Q: What does r2SCAN meta-GGA give for stishovite (SiO2) in P42/mnm (-1.2% uniaxial strain along [110])?
A: The lowest zone-center optical phonon frequency (negative if imaginary) is 230.7 cm⁻¹ and the mean high-frequency relative permittivity is 3.254.
In the lab, unstrained SiO2 (amorphous) shows an electronic permittivity of 2.13.

Q: What does DFT (PBEsol) give for Ba2PbSnO6 in P4/mmm (+0.5% biaxial strain in the (001) plane)?
A: The total energy per atom referenced to zero strain is 0.566 meV per atom and the mean biaxial stress (tension positive) is 1.407 GPa.

Q: What does DFT-LDA give for ZnTe in F-43m?
A: The cell volume per atom is 26.7 Å³/atom.
In the lab, it shows a volume of 28.22 Å³/atom (diffraction).

Task: estimate the DFT (PBE) result for TaMoSSe$_{3}$ in P3m1 (-1% biaxial strain parallel to (0001)).
Answer: computed band-gap energy 0.00 eV

Task: estimate the PET-MAD-S 1.6 (machine-learned potential) result for Pb$_{4}$As in I4/mmm.
Answer: cell volume per atom 29.6 Å³/atom

Task: estimate the r2SCAN meta-GGA result for cubic perovskite BaMoO$_{3}$ in Pm-3m (at 20 gigapascals).
Answer: cell volume per atom 12.1 Å³/atom

Task: estimate the DFT (PBE) result for GeSi$_{2}$O$_{6}$ in C2.
Answer: lowest zone-center optical phonon frequency (negative if imaginary) 114.0 cm⁻¹, mean high-frequency relative permittivity 2.617 and static refractive index n(0) averaged over directions 1.618

Task: estimate the DFT (PBEsol) result for wurtzite gallium monophosphide (remark: doubtful).
Answer: mean high-frequency relative permittivity 10.37
In experiments on GaP (cubic, F-43m), the electronic permittivity is 9.